DFT results

GFN1-xTB (tight binding) predicts that Sn₅Ge₂Si₃ (R3m) has a Hill shear modulus of 20.16 GPa, a modulus of elasticity (Hill average) of 54.39 GPa, an elastic modulus C11 of 85.20 GPa, an elastic modulus C12 of 44.21 GPa, an elastic modulus C13 of 44.89 GPa and an elastic modulus C33 of 103.2 GPa.
PET-OMat-S (machine-learned potential) predicts that AlFeBi₂O₆ (C2/m) has a Hill shear modulus of 65.08 GPa, a modulus of elasticity (Hill average) of 165.1 GPa, a ν_H of 0.268, a longitudinal acoustic velocity (polycrystalline average) of 4.998 km s⁻¹, a v_t (polycrystal) of 2.812 km s⁻¹ and a Debye temperature Θ_D from the average sound velocity of 406.4 K.
GFN1-xTB (tight binding) gives In₃P₂As (Cm) a Hill shear modulus of 21.77 GPa, a modulus of elasticity (Hill average) of 58.53 GPa, a ν_H of 0.344, an empirical-model Hv of 3.288 GPa, a longitudinal acoustic velocity (polycrystalline average) of 4.311 km s⁻¹ and a v_t (polycrystal) of 2.103 km s⁻¹.
PET-MAD-S 1.6 (machine-learned potential) gives ZrMoGeSi3 (Amm2) a Hill shear modulus of 101.0 GPa and a modulus of elasticity (Hill average) of 245.5 GPa.
PET-OMat-S (machine-learned potential) gives SnLa₂ (P6₃/mmc) a Hill shear modulus of 20.33 GPa, a modulus of elasticity (Hill average) of 53.17 GPa, an elastic modulus C11 of 71.94 GPa, an elastic modulus C12 of 45.54 GPa, an elastic modulus C13 of 22.85 GPa and an elastic modulus C33 of 88.24 GPa.
As measured, FeSi (P213) has a shear modulus of 116.5 GPa (ultrasonic interferometry with synchrotron X-rays) and a Young's modulus of 310 GPa. LAK gives CsCl-type FeSi a Hill shear modulus of 123.8 GPa, a modulus of elasticity (Hill average) of 321.4 GPa, a ΔE relative to P213 of 15.62 meV atom⁻¹, a ν_H of 0.297, a longitudinal acoustic velocity (polycrystalline average) of 7.981 km s⁻¹ and a v_t (polycrystal) of 4.286 km s⁻¹.
MACE-MPA-0+D3(BJ) (machine-learned potential) gives MoW₃Te₈ (Pmm2) a Hill shear modulus of 26.71 GPa, a modulus of elasticity (Hill average) of 67.02 GPa and a ν_H of 0.254.
SevenNet-0 (machine-learned potential) gives ZnMgNF (P6̄m2) a Hill shear modulus of 39.77 GPa, a modulus of elasticity (Hill average) of 106.8 GPa, an elastic modulus C11 of 180.7 GPa, an elastic modulus C12 of 122.4 GPa, an elastic modulus C13 of 71.64 GPa and an elastic modulus C33 of 150.5 GPa.
MACE-MPA-0 (machine-learned potential) predicts that InSc2AlS6 (R3) has a Hill shear modulus of 32.39 GPa, a modulus of elasticity (Hill average) of 85.62 GPa, an elastic modulus C11 of 126.9 GPa, an elastic modulus C12 of 66.56 GPa, an elastic modulus C13 of 53.28 GPa and an elastic modulus C33 of 122.3 GPa.
rigid-ion Morse (force field) predicts that SnMg₂GeO₆ (R3) has a Hill shear modulus of 78.96 GPa, a modulus of elasticity (Hill average) of 204.3 GPa, an elastic modulus C11 of 328.7 GPa, an elastic modulus C12 of 130.4 GPa, an elastic modulus C13 of 85.16 GPa and an elastic modulus C33 of 251.3 GPa.
PET-OMat-S (machine-learned potential) predicts that Ni₈PI (P4̄) has a Hill shear modulus of 20.52 GPa, a modulus of elasticity (Hill average) of 58.77 GPa, an elastic modulus C11 of 185.3 GPa, an elastic modulus C12 of 134.5 GPa, an elastic modulus C13 of 125.9 GPa and an elastic modulus C33 of 159.8 GPa.
As measured, WO3 (phase not stated) has a Debye temperature of 380 K (1 to 55 K, calorimetric, heat capacity). r2SCAN meta-GGA predicts that WO3 (P4/nmm) has a Hill shear modulus of 98.77 GPa, a modulus of elasticity (Hill average) of 248.3 GPa, a ν_H of 0.257, a longitudinal acoustic velocity (polycrystalline average) of 6.618 km s⁻¹, a v_t (polycrystal) of 3.784 km s⁻¹ and a Debye temperature Θ_D from the average sound velocity of 520.0 K.
PET-OMAD-S+D3(BJ) (machine-learned potential) predicts that As₃InS₃Se₃ (R3m) has a Hill shear modulus of 26.68 GPa, a modulus of elasticity (Hill average) of 68.19 GPa, an elastic modulus C11 of 104.5 GPa, an elastic modulus C12 of 41.04 GPa, an elastic modulus C13 of 31.55 GPa and an elastic modulus C33 of 61.88 GPa.
EAM (force field) gives CoPtFe (P3m1) a Hill shear modulus of 48.36 GPa, a modulus of elasticity (Hill average) of 132.9 GPa, an elastic modulus C11 of 282.4 GPa, an elastic modulus C12 of 152.1 GPa, an elastic modulus C13 of 114.2 GPa and an elastic modulus C33 of 269.1 GPa.
MACE-MPA-0 (machine-learned potential) gives Ni₆PtFe (Fm3̄m) a Hill shear modulus of 95.11 GPa, a modulus of elasticity (Hill average) of 248.7 GPa, an elastic modulus C11 of 293.5 GPa, an elastic modulus C12 of 176.6 GPa, an elastic modulus C44 of 131.8 GPa and a ν_H of 0.308.
PET-OMat-S (machine-learned potential) predicts that Hg₅S₂Se₂Te (I4̄m2) has a Hill shear modulus of 14.03 GPa, a modulus of elasticity (Hill average) of 37.86 GPa, an elastic modulus C11 of 66.58 GPa, an elastic modulus C12 of 22.68 GPa, an elastic modulus C13 of 37.15 GPa and an elastic modulus C33 of 50.43 GPa.
PET-MAD-S 1.6 (machine-learned potential) gives SrCaPt10 (P6/mmm) a Hill shear modulus of 75.10 GPa, a modulus of elasticity (Hill average) of 195.9 GPa, an elastic modulus C11 of 240.1 GPa, an elastic modulus C12 of 103.2 GPa, an elastic modulus C13 of 122.5 GPa and an elastic modulus C33 of 355.6 GPa.
SevenNet-0 (machine-learned potential) predicts that MgZnGe2O6 (R3) has a Hill shear modulus of 65.91 GPa, a modulus of elasticity (Hill average) of 174.4 GPa, an elastic modulus C11 of 316.7 GPa, an elastic modulus C12 of 140.4 GPa, an elastic modulus C13 of 85.10 GPa and an elastic modulus C33 of 246.6 GPa.
SevenNet-0 (machine-learned potential) predicts that SrTe₂ (I4/mcm) has a Hill shear modulus of 9.06 GPa, a modulus of elasticity (Hill average) of 24.93 GPa, an elastic modulus C11 of 43.09 GPa, an elastic modulus C12 of 39.18 GPa, an elastic modulus C13 of 23.87 GPa and an elastic modulus C33 of 44.10 GPa.
PET-OMAD-S (machine-learned potential) predicts that GaInN₂ (P3m1) has a Hill shear modulus of 66.52 GPa, a modulus of elasticity (Hill average) of 173.9 GPa, an elastic modulus C11 of 240.0 GPa, an elastic modulus C12 of 108.9 GPa, an elastic modulus C13 of 89.33 GPa and an elastic modulus C33 of 299.7 GPa.
Experiment gives Sn3N4 (γ, spinel, Fd-3m) a shear modulus of 64 GPa (nanoindentation). PET-MAD-S 1.6 (machine-learned potential) gives β-Sn₃N₄ (P6₃/m) a Hill shear modulus of 33.76 GPa, a modulus of elasticity (Hill average) of 92.27 GPa, an elastic modulus C11 of 149.6 GPa, an elastic modulus C12 of 104.6 GPa, an elastic modulus C13 of 71.06 GPa and an elastic modulus C33 of 256.9 GPa.
MACE-MPA-0+D3(BJ) (machine-learned potential) gives AlGaIn₂O₆ (R3) a Hill shear modulus of 84.46 GPa, a modulus of elasticity (Hill average) of 218.1 GPa, an elastic modulus C11 of 333.6 GPa, an elastic modulus C12 of 153.6 GPa, an elastic modulus C13 of 98.07 GPa and an elastic modulus C33 of 238.8 GPa.
GFN1-xTB (tight binding) gives Sn2GeSi5 (Cm) a Hill shear modulus of 30.64 GPa and a modulus of elasticity (Hill average) of 77.00 GPa.
MACE-MPA-0+D3(BJ) (machine-learned potential) predicts that HfAl₂PbO₆ (P4/mmm) has a Hill shear modulus of 110.3 GPa, a modulus of elasticity (Hill average) of 274.2 GPa, an elastic modulus C11 of 299.2 GPa, an elastic modulus C12 of 140.2 GPa, an elastic modulus C13 of 108.0 GPa and an elastic modulus C33 of 290.6 GPa.
SevenNet-0 (machine-learned potential) predicts that Hg2SnF6 (P-31m) has a Hill shear modulus of 9.18 GPa, a modulus of elasticity (Hill average) of 23.93 GPa, an elastic modulus C11 of 30.91 GPa, an elastic modulus C12 of 17.44 GPa, an elastic modulus C13 of 16.18 GPa and an elastic modulus C33 of 23.44 GPa.
MACE-MPA-0 (machine-learned potential) predicts that In₄Pd₄Eu₃ (I4̄3m) has a Hill shear modulus of 14.21 GPa, a modulus of elasticity (Hill average) of 39.63 GPa, an elastic modulus C11 of 75.70 GPa, an elastic modulus C12 of 56.26 GPa, an elastic modulus C44 of 18.32 GPa and a ν_H of 0.395.
PET-OMAD-S (machine-learned potential) predicts that Sn₂SbBr (P6̄m2) (fixed Sn₂SbCl cell) has a Hill shear modulus of 11.66 GPa, a modulus of elasticity (Hill average) of 32.32 GPa, an elastic modulus C11 of 54.07 GPa, an elastic modulus C12 of 40.19 GPa, an elastic modulus C13 of 45.84 GPa and an elastic modulus C33 of 55.56 GPa.
PET-MAD-S 1.6 (machine-learned potential) predicts that MoTiCN (R3m) has a Hill shear modulus of 127.6 GPa, a modulus of elasticity (Hill average) of 331.9 GPa, an elastic modulus C11 of 423.6 GPa, an elastic modulus C12 of 190.4 GPa, an elastic modulus C13 of 207.4 GPa and an elastic modulus C33 of 441.2 GPa.
DFT (PBE) predicts that ScInSe₃ (P6₃/mmc) has a Hill shear modulus of 13.36 GPa, a modulus of elasticity (Hill average) of 37.06 GPa, an elastic modulus C11 of 74.24 GPa, an elastic modulus C12 of 65.79 GPa, an elastic modulus C13 of 25.99 GPa and an elastic modulus C33 of 106.0 GPa.
DFT (PBEsol) gives half-Heusler SnAuSc a Hill shear modulus of 45.42 GPa, a modulus of elasticity (Hill average) of 118.2 GPa, an elastic modulus C11 of 144.8 GPa, an elastic modulus C12 of 75.90 GPa and an elastic modulus C44 of 54.63 GPa.
Experimentally, ZnS (F-43m) has a shear modulus of 31.5 GPa (cubic), a Young's modulus of 74.5 GPa (Cleartran grade), a C11 of 104 GPa (cubic, single crystal), a C12 of 64.6 GPa (cubic) and a C44 of 43.6 GPa (cubic, single crystal). PBEsol+D3(BJ) predicts that zinc blende ZnS (F-43m) has a Hill shear modulus of 34.50 GPa, a modulus of elasticity (Hill average) of 91.10 GPa, an elastic modulus C11 of 111.8 GPa, an elastic modulus C12 of 70.76 GPa and an elastic modulus C44 of 48.82 GPa.
EAM (force field) predicts that Co₆MoTi (P4/mmm) has a Hill shear modulus of 47.17 GPa, a modulus of elasticity (Hill average) of 128.3 GPa, an elastic modulus C11 of 260.7 GPa, an elastic modulus C12 of 60.84 GPa, an elastic modulus C13 of 140.7 GPa and an elastic modulus C33 of 167.5 GPa.